First-principles data

Q: What does optB86b-vdW give for Sc2SbBi [P63/mmc] (at 4 GPa)?
A: The electronic DOS in a window of about ±0.2 eV centered on the Fermi energy is 0.236 states/eV per atom.

Q: What does LAK give for beta-ZrSi [Cmcm] (+2% biaxial strain in the (010) plane)?
A: The electronic DOS in a window of about ±0.2 eV centered on the Fermi energy is 0.291 states/eV per atom.

Q: What does hybrid DFT (HSE06) give for the zinc copper germanide Zn2Cu3Ge [R-3m, No. 166] (on the lattice of Mg2Cu3Ge)?
A: The electronic DOS in a window of about ±0.2 eV centered on the Fermi energy is 0.272 states/eV per atom.

Q: What does DFT (r2SCAN) give for the Sc-Hf-Pd compound Sc2HfPd [P4/mmm, No. 123] (on the lattice of Sc2HfCu)?
A: The electronic DOS in a window of about ±0.2 eV centered on the Fermi energy is 1.115 states/eV per atom, the mean carrier speed at the Fermi energy is 2.798 10⁵ m/s, the direction-averaged ωp is 4.088 eV, the intraband plasma energy for polarisation parallel to the basal plane is 4.334 eV, the Drude ħω_p (c-axis component) is 3.546 eV and the (ρλ)_avg over directions is 10.35 10⁻¹⁶ Ω m².

Q: What does r2SCAN+rVV10 give for the Sn-Pb compound Sn4Pb [I4/m, No. 87] (remark: doubtful)?
A: The electronic DOS in a window of about ±0.2 eV centered on the Fermi energy is 0.461 states/eV per atom.

Task: estimate the r2SCAN+SOC result for the Y-Pd-Al compound YPd2Al [P63/mmc, No. 194].
Answer: electronic DOS in a window of about ±0.2 eV centered on the Fermi energy 0.550 states/eV per atom

Q: What does HISS give for the titanium germanide TiGe [P63/mmc, No. 194]?
A: The electronic DOS in a window of about ±0.2 eV centered on the Fermi energy is 0.243 states/eV per atom and the mean carrier speed at the Fermi energy is 5.001 10⁵ m/s.

Task: estimate the DFT (r2SCAN) result for the Zr-Ta-Ag compound ZrTaAg [P4/nmm, No. 129].
Answer: electronic DOS in a window of about ±0.2 eV centered on the Fermi energy 0.858 states/eV per atom, direction-averaged ωp 4.693 eV, intraband plasma energy for polarisation parallel to the basal plane 5.073 eV, Drude ħω_p (c-axis component) 3.820 eV, (ρλ)_avg over directions 10.21 10⁻¹⁶ Ω m² and in-plane ρ0 × λ (⊥ c) 8.532 10⁻¹⁶ Ω m²

Q: What does r2SCAN+rVV10 give for AlMn2B2 MAB phase (+3% biaxial strain in the (001) plane)?
A: The electronic DOS in a window of about ±0.2 eV centered on the Fermi energy is 0.435 states/eV per atom, the near-EF spin polarization is 14.58 % and the largest local spin magnetic moment μ_spin is 0.845 μ_B.
In experiments on unstrained AlMn2B2 (Cmmm), the ordered moment is 0.71 μB (for Mn, 1.6 K, neutron powder diffraction).

Q: What does DFT-LDA give for the lanthanum iron germanide LaFe2Ge2 [I4/mmm, No. 139]?
A: The electronic DOS in a window of about ±0.2 eV centered on the Fermi energy is 0.777 states/eV per atom.

Q: What does hybrid DFT (HSE06) give for TaNiAl [P-6m2]?
A: The electronic DOS in a window of about ±0.2 eV centered on the Fermi energy is 0.588 states/eV per atom and the mean carrier speed at the Fermi energy is 2.859 10⁵ m/s.

Task: estimate the DFT (r2SCAN) result for the Cu-Ag compound CuAg [I41/amd, No. 141].
Answer: electronic DOS in a window of about ±0.2 eV centered on the Fermi energy 0.281 states/eV per atom, mean carrier speed at the Fermi energy 11.89 10⁵ m/s, direction-averaged ωp 9.204 eV, intraband plasma energy for polarisation parallel to the basal plane 9.201 eV, Drude ħω_p (c-axis component) 9.209 eV and (ρλ)_avg over directions 7.647 10⁻¹⁶ Ω m²

Task: estimate the DFT (r2SCAN) result for the Ru-Cu-Al compound Ru3CuAl2 [P4/mmm, No. 123].
Answer: electronic DOS in a window of about ±0.2 eV centered on the Fermi energy 1.070 states/eV per atom, direction-averaged ωp 6.119 eV, intraband plasma energy for polarisation parallel to the basal plane 6.658 eV, Drude ħω_p (c-axis component) 4.865 eV, (ρλ)_avg over directions 6.096 10⁻¹⁶ Ω m² and in-plane ρ0 × λ (⊥ c) 5.281 10⁻¹⁶ Ω m²

Q: What does MS-PBEl give for the W-Au-Pd compound W2AuPd3 [Pmm2, No. 25] (+2.4% uniaxial strain along [001])?
A: The electronic DOS in a window of about ±0.2 eV centered on the Fermi energy is 0.506 states/eV per atom, the energy difference ΔE with respect to the unstrained lattice is 8.498 meV atom⁻¹ and the axial stress under uniaxial loading (tensile positive) is 7.325 GPa.

Q: What does DFT (PBEsol) give for the Nb-Ru-Ir-Cu compound NbRuIrCu [Pmmm, No. 47]?
A: The electronic DOS in a window of about ±0.2 eV centered on the Fermi energy is 0.878 states/eV per atom, the mean carrier speed at the Fermi energy is 2.885 10⁵ m/s, the shear modulus (VRH average) is 116.8 GPa, the Hill Young's modulus EH is 306.5 GPa, the direction-averaged ωp is 4.722 eV and the (ρλ)_avg over directions is 8.911 10⁻¹⁶ Ω m².

Q: What does BLYP give for δ-SnAu [P63/mmc, No. 194] (+1% uniaxial strain along [0001])?
A: The electronic DOS in a window of about ±0.2 eV centered on the Fermi energy is 0.392 states/eV per atom, the mean carrier speed at the Fermi energy is 10.52 10⁵ m/s, the energy difference ΔE with respect to the unstrained lattice is 0.307 meV atom⁻¹ and the axial stress under uniaxial loading (tensile positive) is 0.507 GPa.

Task: estimate the BEEF-vdW result for Hf2CAs [P63/mmc, No. 194].
Answer: electronic DOS in a window of about ±0.2 eV centered on the Fermi energy 0.540 states/eV per atom

Q: What does DFT (PBEsol) give for Mo3Cu2Al3 [P3m1] (on the lattice of Ta3Cu2Al3)?
A: The electronic DOS in a window of about ±0.2 eV centered on the Fermi energy is 0.684 states/eV per atom.

Task: estimate the LAK result for Pb4CGe3 [P-4m2] (+3% biaxial strain in the (001) plane).
Answer: electronic DOS in a window of about ±0.2 eV centered on the Fermi energy 0.236 states/eV per atom

Task: estimate the WC result for Y2PdN2 [I4/mmm].
Answer: electronic DOS in a window of about ±0.2 eV centered on the Fermi energy 0.069 states/eV per atom

Q: What does hybrid DFT (HSE06) give for the scandium iridium copper boride ScIr2CuB2 [Cmmm, No. 65]?
A: The electronic DOS in a window of about ±0.2 eV centered on the Fermi energy is 0.324 states/eV per atom.

Q: What does r2SCAN+rVV10 give for B20 NiSi (+2.4% uniaxial strain along [111])?
A: The electronic DOS in a window of about ±0.2 eV centered on the Fermi energy is 0.314 states/eV per atom.

Q: What does optB86b-vdW give for the Lu-Al compound LuAl [Pm-3m, No. 221] (+0.8% uniaxial strain along [001])?
A: The electronic DOS in a window of about ±0.2 eV centered on the Fermi energy is 0.412 states/eV per atom, the mean carrier speed at the Fermi energy is 6.368 10⁵ m/s, the energy difference ΔE with respect to the unstrained lattice is 0.065 meV atom⁻¹ and the axial stress under uniaxial loading (tensile positive) is 0.231 GPa.

Q: What does DFT (PBEsol) give for the iron boride FeB2 [R-3m, No. 166]?
A: The electronic DOS in a window of about ±0.2 eV centered on the Fermi energy is 0.561 states/eV per atom.

Q: What does WC give for the Rh-Au compound Rh2Au3 [I4/mmm, No. 139]?
A: The electronic DOS in a window of about ±0.2 eV centered on the Fermi energy is 1.182 states/eV per atom, the near-EF spin polarization is -30.39 % and the largest local spin magnetic moment μ_spin is 0.628 μ_B.

Task: estimate the DFT (r2SCAN) result for the Ti-Mo compound TiMo [Imma, No. 74].
Answer: electronic DOS in a window of about ±0.2 eV centered on the Fermi energy 1.170 states/eV per atom, mean carrier speed at the Fermi energy 3.292 10⁵ m/s, direction-averaged ωp 5.111 eV and (ρλ)_avg over directions 7.714 10⁻¹⁶ Ω m²

Q: What does hybrid DFT (HSE06) give for the Ir-Pt compound Ir5Pt [Cmmm, No. 65]?
A: The electronic DOS in a window of about ±0.2 eV centered on the Fermi energy is 0.776 states/eV per atom.

Q: What does DFT (PBEsol) give for WCo [Pmma]?
A: The electronic DOS in a window of about ±0.2 eV centered on the Fermi energy is 0.852 states/eV per atom and the mean carrier speed at the Fermi energy is 3.812 10⁵ m/s.

Task: estimate the SCAN result for NbGe2 [I4/mmm].
Answer: electronic DOS in a window of about ±0.2 eV centered on the Fermi energy 0.297 states/eV per atom and mean carrier speed at the Fermi energy 7.314 10⁵ m/s

Q: What does r2SCAN+SOC give for AgCuZnGeTe4 [I-4] (+1.5% biaxial strain in the (001) plane, other dimensions held)?
A: The electronic DOS in a window of about ±0.2 eV centered on the Fermi energy is 0.073 states/eV per atom.

Q: What does DFT-LDA give for AgSbSe [C2/m] (on the lattice of AgSbTe)?
A: The electronic DOS in a window of about ±0.2 eV centered on the Fermi energy is 0.201 states/eV per atom.

Task: estimate the DFT-LDA result for the Sr-La-Ag-Cu compound SrLaAgCu [F-43m, No. 216] (on the lattice of CaLaAgCu).
Answer: electronic DOS in a window of about ±0.2 eV centered on the Fermi energy 0.666 states/eV per atom and mean carrier speed at the Fermi energy 4.458 10⁵ m/s